Calculated properties

cubic perovskite BaZrO$_3$ by vdW-DF2 (remark: without LO-TO splitting) => highest Γ-point phonon frequency 466 cm^-1 [experiment: highest zone-centre phonon = 520 cm⁻¹ (cubic perovskite, ceramic, IR spectroscopy)]
CaMgSi in Pnma, orthorhombic by vdW-DF2 => cell length a 7.544 Å, b lattice parameter 4.453 Å, c-axis lattice parameter 8.382 Å [experiment: a = 7.441, b = 4.41, c = 8.292 Å (100 K, diffraction, on the paper's own axes)]
stannite-type Cu$_2$ZnSnSe$_4$ by r2SCAN => cell length a 5.690 Å, c-axis lattice parameter 11.417 Å [experiment: a = 5.684, c = 11.353 Å (stannite, XRD)]
Eu$_3$In$_2$P$_4$ in Pnnm, orthorhombic by r²SCANh => magnetic moment 2.33 Bohr magnetons per atom
PbVO$_3$Cl in Pnma, orthorhombic by SCAN => cell volume per atom 15.9 Å3/atom
HgCl$_2$ in Pnma, orthorhombic, cell and ions relaxed in r2SCAN+rVV10 by DD-r²SCANH with spin-orbit coupling => calculated VBM–CBM gap 5.29 eV [experiment: band gap = 4.4 eV]
orthorhombic gadolinium orthoferrite by vdW-DF2 => cell length a 6.187 Å, b lattice parameter 7.472 Å, c-axis lattice parameter 5.396 Å [experiment: a = 5.578 Å (powder XRD, on the paper's own axes)]
AgPd(IO$_3$)$_3$ in P$\bar{1}$, triclinic by r²SCANh => cell length a 7.390 Å, b lattice parameter 8.050 Å, c-axis lattice parameter 8.515 Å, lattice angle α 63.13 deg, β 76.91 deg, lattice angle γ 82.76 deg
Ba$_8$Sn$_4$S$_{15}$ in Pca2$_1$, orthorhombic by r²SCAN0 => cell volume per atom 29.3 Å3/atom
Heusler Ru$_2$HfSn by LDA => E$_{form}$ -0.62 eV/atom
orthorhombic SiP in Cmc21 by PBE+D3 => E$_{form}$ -0.15 eV/atom [experiment: formation enthalpy = -62 kJ/mol (298 K, relative to white phosphorus)]
LiCrGe$_2$O$_6$ in P2$_1$/c, monoclinic by r²SCAN+D3 => E$_{form}$ -2.09 eV/atom